compound; symmetry; case; functional; remark; result; observed
Sn3SrBa4O12; Im-3m, cubic; neutral V_Sn, 40-atom cell, μi = μi(pure element); GGA-PBEsol; -; formation enthalpy 11.78 eV; -
AlZnZr2; Amm2, orthorhombic; -; GGA-PBEsol; -; compression modulus 111 GPa; -
Sr6InAl; I4/mmm; (100) surface, 5.7 Å film; GGA-PBEsol; -; γ_surf 0.46 J/m2; -
HfSiC2; Pmc21, orthorhombic; -; GGA-PBEsol; without LO-TO splitting; maximum zone-center phonon frequency (no LO-TO splitting) 851 cm^-1; -
MnCl4 (manganese tetrachloride); C2/c, monoclinic; neutral Cl_i, supercell of 30 atoms; r2SCAN+rVV10; -; "net μ_spin per cell 19 Bohr magnetons; largest local spin magnetic moment μ_spin 3.635 Bohr magnetons"; -
hexagonal CoMnGe; P63/mmc, hexagonal; -; r2SCAN+rVV10; -; "average DOS within approximately ±0.4 eV of the Fermi level 0.462 states/eV per atom; near-EF spin polarization -9.51 %; largest local spin magnetic moment μ_spin 3.654 Bohr magnetons"; ordered moment = 2.4 μB (hexagonal Ni2In-type, for Mn, NMR)
Pt3Co; I4/mmm, tetragonal; Ir_Co, 1 out of 8; r2SCAN meta-GGA; -; "average DOS within approximately ±0.4 eV of the Fermi level 1.008 states/eV per atom; near-EF spin polarization -19.26 %; net μ_spin per cell 22.83 Bohr magnetons; largest local spin magnetic moment μ_spin 2.242 Bohr magnetons"; -
Mo2Zn3O9; P21/m, monoclinic; Ir_Zn (site 2 of 3), 1 out of 6; r2SCAN meta-GGA; -; net μ_spin per cell 1 Bohr magnetons; -
Sc6CoAg2; Amm2; neutral Ag vacancy, 27-atom cell; TASK; -; average DOS within approximately ±0.4 eV of the Fermi level 1.174 states/eV per atom; -
Al2AuNb; P4/mmm, tetragonal; neutral Al_Nb, supercell of 32 atoms; DFT-LDA; -; average DOS within approximately ±0.4 eV of the Fermi level 0.435 states/eV per atom; -
CoPtNi2; I-4m2; (100) surface, 5.4 Å film; HISS; -; calculated E_gap 0.00 eV; -
WNi3; Pm-3m, cubic; -; WC; -; "average DOS within approximately ±0.4 eV of the Fermi level 1.476 states/eV per atom; near-EF spin polarization 20.44 %; largest local spin magnetic moment μ_spin 0.520 Bohr magnetons"; -
ordered Ba0.8Sr0.2Zn; P4/mmm, tetragonal; -; PET-OMAD-S (machine-learned potential); without LO-TO splitting; maximum zone-center phonon frequency (no LO-TO splitting) 115 cm^-1; -
ScZr2As; Cmcm; -; HSE06 hybrid DFT; -; average DOS within approximately ±0.4 eV of the Fermi level 0.626 states/eV per atom; -
PtLa; Fm-3m, cubic; (110) slab, 16.8 Å slab; r2SCAN+SOC; -; average DOS within approximately ±0.2 eV of the Fermi level 0.586 states/eV per atom; -
SnPt6Ti; P4/mmm, tetragonal; Al_Sn, 1 out of 4; r2SCAN+SOC; doubtful: it includes the strain energy of another functional's geometry; substitution energy -1.51 eV; -
Bi2Si3O9; P63/m; Zn substituting for Bi, 1 in 4; r2SCAN+D4; doubtful: a missing or small moment may come from starting with too little spin, or none; "calculated width of the largest electronic gap close to EF 4.580 eV; calculated E_gap (HOMO-LUMO) 0.000 eV"; -
Y2MnFe3Ge4; C222; -; GGA-PBEsol; -; formation energy from the elements -0.52 eV/atom; -
Ga6In3As8Te; Cm, monoclinic; closely spaced impurity pair; HSE06 hybrid DFT; doubtful: it includes the strain energy of another functional's geometry; E(pair) − E(isolated defects) 0.196 eV; -
CuNi2Ti; Pmmn, orthorhombic; -; HSE06 hybrid DFT; doubtful: it includes the strain energy of another functional's geometry; formation energy from the elements -0.28 eV/atom; -
In2Te5 (diindium pentatelluride); C2/m, monoclinic; sheet, 1-layer slab; rVV10; -; calculated E_gap 1.02 eV; -
Rb2Pd3S4; Fddd; (010) surface, 5.4 Å film; r2SCAN+rVV10; doubtful: it includes the strain energy of another functional's geometry; γ_surf 0.90 J/m2; -
CrW; Pm-3m, cubic; (110) slab, 10.6 Å slab; HSE06 hybrid DFT; -; workfunction 4.98 eV; -
Al5NP3As; Imm2, orthorhombic; (100) slab, 7.5 Å slab; GGA-PBEsol; -; electron affinity 4.24 eV; -